When rhombohedral NaLiSbNbO6 [R3, #146] is calculated with PBE, the volume is 11.5 Å³/atom.
When orthorhombic ordered In0.5Ga0.5As0.375P0.625 [Amm2, #38] is calculated with PET-OMAD-S+D3(BJ) (machine-learned potential), the volume is 22.9 Å³/atom.
We ran PBE on orthorhombic InGa2N3 [Cmc21, #36] and found that its volume is 13.0 Å³/atom.
We ran SevenNet-l3i5 (machine-learned potential) on β-cobalt metal and found that its volume is 10.9 Å³/atom. Experiment gives Co (Fm-3m) a volume of 11.13 Å³/atom (diffraction).
When trigonal B6P5N [P31m, #157] is calculated with r²SCAN+D4, the volume is 10.5 Å³/atom.
We ran PET-OMat-S (machine-learned potential) on cubic AgCuNiSn [F-43m, #216] and found that its volume is 15.3 Å³/atom.
When trigonal Ag8O3F [P-3m1, #164] is calculated with r²SCAN, the volume is 14.4 Å³/atom.
We ran PET-OMat-S (machine-learned potential) on zinc-blende AlP [F-43m] and found that its volume is 20.9 Å³/atom.